ordered W0.75Mo0.25Se0.75Te1.25 (Pm), +0.8% uniaxial deformation along [010] / r2SCAN+D3(BJ) / unit cell dimension a 6.167 Å / b-axis length 3.432 Å / unit-cell parameter c 13.78 Å / mass density 8.688 g cm⁻³ / mean nearest-neighbour distance 2.631 Å / shortest Se–X distance (X in the first shell) 2.513 Å
Nb4C2PS (P-6m2), under biaxial strain of -1.2% in the (0001) plane / PBE / unit cell dimension a 3.263 Å / unit-cell parameter c 11.78 Å / mass density 7.014 g cm⁻³ / mean nearest-neighbour distance 2.303 Å / shortest S–X distance (X in the first shell) 2.620 Å / longest S–neighbour distance in the first coordination sphere 2.620 Å
IrPtO4 (Pmmm), under biaxial strain of -1% in the (001) plane / PBE / unit cell dimension a 3.181 Å / b-axis length 6.375 Å / unit-cell parameter c 6.494 Å / mass density 11.38 g cm⁻³ / mean nearest-neighbour distance 1.983 Å / shortest Pt–X distance (X in the first shell) 1.980 Å
ordered Cd0.2Hg0.4Zn0.4Te (Imm2) / PBEsol / unit cell dimension a 4.470 Å / b-axis length 4.473 Å / unit-cell parameter c 31.70 Å / mass density 6.717 g cm⁻³ / mean nearest-neighbour distance 2.725 Å / shortest Zn–X distance (X in the first shell) 2.651 Å
TeMoO6 (P4/mmm), at 1.5 gigapascals / PBEsol / unit cell dimension a 3.787 Å / unit-cell parameter c 7.567 Å / mass density 4.890 g cm⁻³ / mean nearest-neighbour distance 1.887 Å / shortest Mo–X distance (X in the first shell) 1.875 Å / longest Mo–neighbour distance in the first coordination sphere 1.893 Å
β-GaSe (P6_3/mmc) / PBE+D3(BJ) / unit cell dimension a 3.777 Å / unit-cell parameter c 15.97 Å / mass density 5.007 g cm⁻³ / mean nearest-neighbour distance 2.467 Å [experiment: a = 3.75 Å (β), density = 5.03 g/cm³ (hexagonal)]
Ag2InSn (P3m1), under biaxial strain of +2% in the (0001) plane / PBEsol / unit cell dimension a 3.325 Å / unit-cell parameter c 17.84 Å / mass density 8.736 g cm⁻³ / mean nearest-neighbour distance 2.888 Å / shortest Sn–X distance (X in the first shell) 2.915 Å / longest Sn–neighbour distance in the first coordination sphere 3.325 Å
Ni4SiGe3 (Pm), +1% biaxial strain in the (100) plane / PBEsol / unit cell dimension a 5.236 Å / b-axis length 3.433 Å / unit-cell parameter c 5.757 Å / mass density 7.716 g cm⁻³ / mean nearest-neighbour distance 2.313 Å / shortest Ge–X distance (X in the first shell) 2.323 Å
TiRu3O8 (Immm), under biaxial strain of +0.8% in the (001) plane / r2SCAN / unit cell dimension a 6.057 Å / b-axis length 6.516 Å / unit-cell parameter c 6.465 Å / mass density 6.236 g cm⁻³ / mean nearest-neighbour distance 1.948 Å / shortest O–X distance (X in the first shell) 1.922 Å
HfTiNbN3 (P3m1), under biaxial strain of -2.4% in the (0001) plane / PBE / unit cell dimension a 3.049 Å / unit-cell parameter c 7.791 Å / mass density 9.562 g cm⁻³ / mean nearest-neighbour distance 2.168 Å / shortest N–X distance (X in the first shell) 2.114 Å / longest N–neighbour distance in the first coordination sphere 2.225 Å
AgIn2Sn2 (I4/mmm), +1% uniaxial deformation along [110] / PBEsol / unit cell dimension a 3.254 Å / unit-cell parameter c 22.70 Å / mass density 7.944 g cm⁻³ / mean nearest-neighbour distance 3.113 Å / shortest In–X distance (X in the first shell) 3.254 Å / longest In–neighbour distance in the first coordination sphere 3.396 Å
Sn2AsF (Pmn2_1) / rev-vdW-DF2 / unit cell dimension a 3.986 Å / b-axis length 9.854 Å / unit-cell parameter c 5.168 Å / mass density 5.421 g cm⁻³ / mean nearest-neighbour distance 2.512 Å
ordered MoS1.5Se0.5 (P3m1) / PBE+D3(BJ) / unit cell dimension a 3.179 Å / unit-cell parameter c 12.23 Å / mass density 5.694 g cm⁻³ / mean nearest-neighbour distance 2.421 Å / shortest S–X distance (X in the first shell) 2.396 Å / longest S–neighbour distance in the first coordination sphere 2.406 Å
ordered Ge0.75Si0.25O2 (Immm), -3.6% uniaxial deformation along [100] / PBE / unit cell dimension a 5.501 Å / b-axis length 6.343 Å / unit-cell parameter c 6.353 Å / mass density 5.604 g cm⁻³ / mean nearest-neighbour distance 1.818 Å / shortest Si–X distance (X in the first shell) 1.765 Å
ordered PbTe0.75Se0.25 (Pm-3m) / PBEsol / unit cell dimension a 6.351 Å / mass density 8.367 g cm⁻³ / mean nearest-neighbour distance 3.175 Å / shortest Se–X distance (X in the first shell) 3.175 Å / longest Se–neighbour distance in the first coordination sphere 3.175 Å
In3Cu5O4 (Cm), at 7.5 gigapascals / r2SCAN / unit cell dimension a 5.743 Å / b-axis length 5.968 Å / unit-cell parameter c 10.18 Å / mass density 6.915 g cm⁻³ / mean nearest-neighbour distance 1.895 Å / shortest Cu–X distance (X in the first shell) 1.779 Å
LiOsPb2O6 (Fm-3m) / PBE / unit cell dimension a 7.984 Å / mass density 9.236 g cm⁻³ / mean nearest-neighbour distance 2.105 Å
MoCl3, freestanding sheet / PBEsol (remark: not the ground state) / unit cell dimension a 6.068 Å / b-axis length 9.532 Å / mean nearest-neighbour distance 2.382 Å / vertical distance between the top and bottom atoms 3.394 Å / shortest Mo–X distance (X in the first shell) 2.354 Å / longest Mo–neighbour distance in the first coordination sphere 2.561 Å
ScGa3O6 (Cm), +3% biaxial strain in the (001) plane / PBEsol / unit cell dimension a 12.92 Å / b-axis length 3.203 Å / unit-cell parameter c 5.797 Å / mass density 4.993 g cm⁻³ / mean nearest-neighbour distance 1.892 Å / shortest O–X distance (X in the first shell) 1.836 Å
ordered Sn0.2Si0.8C (R3m) / PBEsol / unit cell dimension a 3.175 Å / unit-cell parameter c 39.17 Å / mass density 4.240 g cm⁻³ / mean nearest-neighbour distance 1.901 Å / shortest Sn–X distance (X in the first shell) 2.052 Å / longest Sn–neighbour distance in the first coordination sphere 2.192 Å
double perovskite Sr2ZnWO6 (P2_1/c) / LDA / unit cell dimension a 5.561 Å / b-axis length 5.548 Å / unit-cell parameter c 9.599 Å / mass density 7.156 g cm⁻³ / mean nearest-neighbour distance 2.043 Å / β (conventional cell) 125.4 degrees [experiment: a = 5.632 Å (powder XRD, on the paper's own axes)]
CuVSSe (Pmm2) / PBEsol / unit cell dimension a 3.848 Å / b-axis length 3.857 Å / unit-cell parameter c 5.240 Å / mass density 4.816 g cm⁻³ / mean nearest-neighbour distance 2.287 Å
ordered Ga0.8Al0.2P (Imm2), under biaxial strain of -1% in the (010) plane / PBE / unit cell dimension a 3.855 Å / b-axis length 19.57 Å / unit-cell parameter c 5.448 Å / mass density 3.723 g cm⁻³ / mean nearest-neighbour distance 2.367 Å / shortest Al–X distance (X in the first shell) 2.363 Å
ordered Sn0.25Ge0.75Se (Pm), +2% uniaxial deformation along [100] / rev-vdW-DF2 (remark: doubtful) / unit cell dimension a 4.526 Å / mean nearest-neighbour distance 2.616 Å / shortest Sn–X distance (X in the first shell) 2.778 Å
NbW2 (Fmmm), under biaxial strain of +0.8% in the (001) plane / PBE / unit cell dimension a 3.234 Å / b-axis length 4.587 Å / unit-cell parameter c 13.60 Å / mass density 15.17 g cm⁻³ / mean nearest-neighbour distance 2.753 Å / shortest Nb–X distance (X in the first shell) 2.806 Å
ordered In0.25Ga0.375Al0.375N (Pm), under biaxial strain of +1% in the (100) plane / PBEsol / unit cell dimension a 7.633 Å / b-axis length 3.262 Å / unit-cell parameter c 7.800 Å / mass density 5.412 g cm⁻³ / mean nearest-neighbour distance 1.942 Å / shortest In–X distance (X in the first shell) 2.093 Å
WRuP2 (Pmn2_1) / PBEsol / unit cell dimension a 3.040 Å / b-axis length 5.801 Å / unit-cell parameter c 6.223 Å / mass density 10.50 g cm⁻³ / mean nearest-neighbour distance 2.432 Å / shortest W–X distance (X in the first shell) 2.440 Å
ordered Mo0.25W0.75S1.5Se0.5 (Cm), +0.8% uniaxial deformation along [001] / PBE+D3(BJ) / unit cell dimension a 25.15 Å / b-axis length 3.178 Å / unit-cell parameter c 5.557 Å / mass density 7.649 g cm⁻³ / mean nearest-neighbour distance 2.427 Å / shortest S–X distance (X in the first shell) 2.400 Å
Au (Fm-3m) / PBEsol / unit cell dimension a 4.081 Å / mass density 19.25 g cm⁻³ / mean nearest-neighbour distance 2.886 Å [experiment: a = 4.079 Å (fcc, 298 K, X-ray diffraction), density = 19.3 g/cm³ (fc cubic, 293 K)]
YSeH (P-6m2) / PBE / unit cell dimension a 3.844 Å / unit-cell parameter c 3.917 Å / mass density 5.596 g cm⁻³ / mean nearest-neighbour distance 2.466 Å / shortest Y–X distance (X in the first shell) 2.219 Å / longest Y–neighbour distance in the first coordination sphere 2.219 Å [experiment: a = 3.833 Å]
MnAu (Pm-3m) / LDA / unit cell dimension a 3.105 Å / mass density 13.97 g cm⁻³ / mean nearest-neighbour distance 2.689 Å / shortest Au–X distance (X in the first shell) 2.689 Å / longest Au–neighbour distance in the first coordination sphere 2.689 Å [experiment: a = 3.255 Å (β, CsCl type)]
V2MoO8, freestanding sheet, uniaxial Δa/a0 = +1%, with a the shortest lattice vector / r2SCAN / unit cell dimension a 3.645 Å / b-axis length 18.41 Å / mean nearest-neighbour distance 1.711 Å / vertical distance between the top and bottom atoms 4.334 Å / shortest O–X distance (X in the first shell) 1.561 Å / longest O–neighbour distance in the first coordination sphere 1.962 Å